{"compound": "Cs2NaMnH6", "space_group": "P-3m1", "system": "(11-20) surface, 6.2 Å film", "method": "DFT-HSE06", "EA [eV]": 1.3}
{"compound": "orthorhombic Hg2CdSTe2(100) slab", "space_group": "Cmc2_1, #36", "system": "13.3 Å film", "method": "rVV10", "EA [eV]": 4.7}
{"compound": "tetragonal TlLiSe2(110) slab", "space_group": "I-42d, #122", "system": "8.4 Å film", "method": "DFT-HSE06", "EA [eV]": 4.4}
{"compound": "triclinic ZnTiO3 (zinc metatitanate)", "space_group": "P-1, #2", "system": "(001)-oriented surface, 10.0 Å film", "method": "DFT-HSE06", "EA [eV]": 3.6}
{"compound": "monoclinic SiTe (silicon monotelluride)", "space_group": "C2, #5", "system": "two-dimensional crystal, 1 layer", "method": "HSE06+D3", "EA [eV]": 3.5}
{"compound": "monoclinic Pt2S3Se", "space_group": "P2_1/m, #11", "system": "two-dimensional crystal, 2 layers", "method": "BEEF-vdW", "EA [eV]": 4.9}
{"compound": "KCuO2 (potassium cuprate(III))", "system": "(100) slab, about 9 Å thick, with Rb for the outermost K", "method": "DFT-r2SCAN", "EA [eV]": 2.7}
{"compound": "monoclinic PtSnS2Se2", "space_group": "Cm, #8", "system": "two-dimensional crystal, 1 layer", "method": "TASK", "remark": "doubtful", "EA [eV]": 4.3}
{"compound": "baddeleyite-type TaNO(110) slab", "system": "3.5 Å film", "method": "DFT-r2SCAN", "EA [eV]": 3.9}
{"compound": "In5P2AsSb2", "space_group": "Imm2", "system": "(100) surface, 8.7 Å film", "method": "DFT-HSE06", "EA [eV]": 3.7}
{"compound": "monoclinic Pt2TiHfSe8", "space_group": "C2, #5", "system": "two-dimensional crystal, 2 layers", "method": "DFT-PBEsol", "remark": "doubtful: the k-points may have missed a band edge, or a crossing of bands", "EA [eV]": 4.8}
{"compound": "orthorhombic AgScSrSSe2(110) slab", "space_group": "Cmcm, #63", "system": "11.5 Å film", "method": "DFT (LDA)", "EA [eV]": 3.9}
{"compound": "NaHgSe", "space_group": "C2/m", "system": "(010) surface, 10.7 Å film", "method": "DFT-PBEsol", "EA [eV]": 3.4}
{"compound": "monoclinic LaBS3(100) slab", "space_group": "P2_1/m, #11", "system": "15.1 Å film", "method": "TASK", "EA [eV]": 3.3}
{"compound": "triclinic Ti2V2O7(010) slab", "space_group": "P-1, #2", "system": "15.0 Å film", "method": "r²SCAN+rVV10", "EA [eV]": 5.1}
{"compound": "monoclinic GaIn2P2As(010) slab", "space_group": "Cm, #8", "system": "10.2 Å film", "method": "DFT (LDA)", "EA [eV]": 4.1}
{"compound": "orthorhombic AgAlS2 (silver aluminum sulfide)", "space_group": "Pna2_1, #33", "system": "(010)-oriented surface, 15.7 Å film", "method": "r²SCAN+D4", "EA [eV]": 3.7}
{"compound": "trigonal Zn6Se5Te(10-10) slab", "space_group": "P31m, #157", "system": "6.0 Å film", "method": "DFT-HSE06", "EA [eV]": 3.2}
{"compound": "orthorhombic ZrSe2 (zirconium diselenide)", "space_group": "Pca2_1, #29", "system": "(100)-oriented surface, 10.0 Å film", "method": "DFT-PBEsol", "EA [eV]": 3.3, "experiment": "ZrSe2 (P-3m1): electron affinity = 5.02 eV ((001) face, photoemission threshold minus known band gap)"}
{"compound": "SrLaAuSTe2", "space_group": "Cmcm", "system": "(010) surface, 7.2 Å film", "method": "TM", "EA [eV]": 3.0}
{"compound": "tetragonal Cs2UO4 (cesium uranate)", "space_group": "I4/mmm, #139", "system": "(100)-oriented surface, 6.6 Å film", "method": "DFT-HSE06", "EA [eV]": 1.5}
{"compound": "orthorhombic BaZnO2 (barium zincate)", "space_group": "Pnma, #62", "system": "(100)-oriented surface, 9.0 Å film", "method": "DFT-r2SCAN", "EA [eV]": 1.4}
{"compound": "triclinic SiAsS", "space_group": "P-1, #2", "system": "two-dimensional crystal, 4 layers", "method": "HSE06+D3", "remark": "doubtful: the cell may not be fully relaxed", "EA [eV]": 3.7}
{"compound": "UO3", "space_group": "P212121", "system": "(100) surface, 5.2 Å film", "method": "N12", "EA [eV]": 5.7}